{"formula": "orthorhombic C1 V2 W1", "sg": "Cmcm", "case": "+3% [100] uniaxial strain, lateral dimensions fixed", "xc": "AM05", "density of states N(E) averaged over approximately EF ± 0.2 eV [states/eV per atom]": 0.500}
{"formula": "Au2SnSb", "sg": "P-6m2", "xc": "GGA-PBEsol", "volume per atom [Å³ per atom]": 23.0}
{"formula": "tetragonal Al2 S1 Se2", "sg": "I4_1md", "case": "-3.6% [110] uniaxial strain, lateral dimensions fixed", "xc": "SevenNet-0 (machine-learned potential)", "energy difference ΔE with respect to the unstrained lattice [meV/atom]": 4.446, "axial stress under uniaxial loading (tensile positive) [GPa]": -1.414}
{"formula": "cubic Co1 Fe2 Ge1", "sg": "F-43m", "case": "+2% equibiaxial strain in (110)", "xc": "r²SCAN", "net spin moment [μB/atom]": 1.52, "experiment": "unstrained Co1 Fe2 Ge1 (F-43m): saturation moment per atom 1.25 μB (polycrystal, 5 K, SQUID magnetometry at 5 T)"}